Au2CuInSn4 (Pmn21), at 0.5 GPa by DFT (r2SCAN) → a-axis length 4.453 Å, unit-cell parameter b 10.83 Å, c-axis lattice parameter 7.758 Å, density 9.292 g/cm³, mean distance to the closest neighbouring atom 2.744 Å
InGa3TeSe3 (P3m1), +2.4% shear strain between [1-100] and [11-20] by PBE+D3(BJ) → lowest zone-centre optic mode frequency (negative when imaginary) 19.09 cm⁻¹
SiGe3C4 (P-43m), -1% uniaxial strain along [001] by r2SCAN+D3(BJ) → direction-averaged hole mass mh (harmonic mean) 0.476 m_0, strain energy 1.123 meV atom⁻¹, σ_uniaxial (tensile > 0) -3.042 GPa
ScGaP2 (R-3m) by PW91 → formation enthalpy -0.6 eV/atom
CaCd2PSb (P3m1) by MACE-MPA-0 (machine-learned potential) → lowest zone-centre optic mode frequency (negative when imaginary) 60.26 cm⁻¹
K2TeCl6 (Fm-3m), at 1 GPa by DFT-PBE → volume 29 Å³/atom [experiment: K2TeCl6 (Fm-3m) at ambient pressure: volume = 28.96 Å³/atom (diffraction)]
chalcopyrite silver gallium telluride by PET-MAD-S 1.6 (machine-learned potential) → bulk modulus K 45 GPa [experiment: bulk modulus = 41.21 GPa (powder)]
niobium (Nb), at 8 GPa by DFT-PBEsol → near-Fermi-level density of states (DOS, window half-width ≈ 0.2 eV) 1.412 states/eV per atom, Fermi velocity averaged over the Fermi surface 5.966 10⁵ m/s, melting point 2946 K [experiment: Nb (bcc, Im-3m) at ambient pressure: melting point = 2740 K]